Simulation summary

crystal	symmetry	system	observed	functional	remark	result
cubic Ca6ZrSe8	Fm-3m, #225	+2.4% biaxial strain parallel to (111)	-	r²SCAN	-	unit-cell edge length a 11.90 Å; density ρ 3.799 g/cm^3; average nearest-neighbour interatomic distance 2.862 Å; shortest center-to-vertex distance in the Zr coordination polyhedron 2.743 Å; longest Zr–neighbour distance in the first coordination sphere 2.743 Å; strain along the (111) plane normal -1.700 %
BaV2PdO8	P-3	-2% biaxial strain in the (11-20) plane	-	r²SCAN	-	total energy per atom referenced to zero strain 3.721 meV/atom; mean in-plane stress σ∥ (positive = tensile) -2.167 GPa
rhombohedral Rb2InBiI6	R3, #146	-	-	optB88-vdW	-	mean atomic volume 49 A^3/atom
orthorhombic NbZr2C	Cmcm, #63	-	-	r2SCAN+SOC	-	DOS within ~0.2 eV of EF 0.807 states/eV per atom
monoclinic SrAl4S7	C2/c, #15	-	-	r²SCAN	-	calculated band gap 3.4 eV
tetragonal BeZnGe2Bi4	I-4, #82	-	-	PET-OMat-S (machine-learned potential)	metallic, and in good metals electrons carry most of the heat; the lattice part leaves out scattering by electrons, so may be too high	lowest optical phonon frequency at Γ (imaginary shown as negative) 39.44 cm⁻¹; directionally averaged lattice thermal conductivity κL at 300 K 7.448 W/m·K; lattice contribution to the thermal conductivity normal to the c axis at 300 K 7.663 W/m·K; κL,c(300 K) 7.019 W/m·K; Tr(κL)/3 at 300 K with zero isotopic mass variance 7.514 W/m·K
trigonal Cu3CdZn2Te6	P3m1, #156	-	-	r2SCAN+D4	-	mean atomic volume 27 A^3/atom
Ta2O5	C2/m	at 6 GPa	Ta2O5 (Amm2) at ambient pressure: band gap = 4.0 eV (powder, diffuse reflectance)	B1WC	-	calculated direct band gap 3.438 eV
In5P2As2Sb	R3m	-	-	HSE06	-	calculated band gap 0.0 eV
monoclinic GaAlS2Se	Cm, #8	uniaxial [010] strain of +2.4%	-	mTASK	-	calculated band gap 3.3 eV
trigonal ZrNb2ReS8	P3m1, #156	-	-	r2SCAN+D3(BJ)	without LO-TO splitting	highest-frequency Γ mode without LO–TO splitting 408 cm⁻¹
rhombohedral NaGdSe2	R-3m, #166	-1.6% biaxial strain parallel to (0001)	-	PBEsol0	-	magnetic moment per atom 1.8 μ_B/atom
rhombohedral potassium bifluoride	R-3m, #166	-	KHF2 (I4/mcm): volume = 13.68 Å³/atom (diffraction)	HSE06	-	mean atomic volume 17 A^3/atom
LiK2BiBr6	R3	-	-	r²SCAN	-	static dielectric constant 18
monoclinic Ca4ClF7	Pm, #6	-	-	r²SCAN	-	direction-averaged optical dielectric constant 2.295; n∞ (orientational average) 1.515
monoclinic Na2H2ClF3	Pm, #6	+1.5% biaxial strain parallel to (001)	-	PBEsol	without LO-TO splitting	highest-frequency Γ mode without LO–TO splitting 2069 cm⁻¹